DFT results

When full-Heusler TiRu2Ga is calculated with rSCAN, the density of electronic states g(E) within roughly 0.2 eV on either side of the Fermi level is 0.829 states/eV per atom and the mean Fermi speed is 3.495 10⁵ m/s.
When Ti3Co7 (#12) (P = 2.5 GPa) is calculated with r2SCAN-L, the density of electronic states g(E) within roughly 0.2 eV on either side of the Fermi level is 0.981 states/eV per atom.
When AgCu3Zn4 (#123) (uniaxial strain ∥ [001]: +1.5%) is calculated with r2SCAN-L, the density of electronic states g(E) within roughly 0.2 eV on either side of the Fermi level is 0.255 states/eV per atom.
When molybdenum diarsenide (#12) (ε_biax = +3.6% in the (001) plane, all other strains zero) is calculated with PBEsol, the density of electronic states g(E) within roughly 0.2 eV on either side of the Fermi level is 0.443 states/eV per atom, the strain energy per atom is 42.82 meV/atom and the mean in-plane stress σ∥ (positive = tensile) is 10.45 GPa.
When Ca4AgSnN2 (#38) is calculated with SOGGA, the density of electronic states g(E) within roughly 0.2 eV on either side of the Fermi level is 0.289 states/eV per atom.
As measured, Fe3Ga (Fm-3m) has an ordered moment of 1.7 μB (for Fe). When D019 Fe3Ga is calculated with WC, the density of electronic states g(E) within roughly 0.2 eV on either side of the Fermi level is 0.807 states/eV per atom, the spin polarisation in the vicinity of the Fermi level is 19.49 % and the maximum site-projected spin moment is 2.122 μ_B.
We ran LDA (VWN) on VCu3 (Pm-3m) (on the lattice of VIr3) and found that its density of electronic states g(E) within roughly 0.2 eV on either side of the Fermi level is 0.714 states/eV per atom, its mean Fermi speed is 3.480 10⁵ m/s, its spin polarisation in the vicinity of the Fermi level is -4.37 % and its maximum site-projected spin moment is 2.043 μ_B.
We ran LDA+SOC on bismuth nickelate (#167) and found that its density of electronic states g(E) within roughly 0.2 eV on either side of the Fermi level is 0.445 states/eV per atom.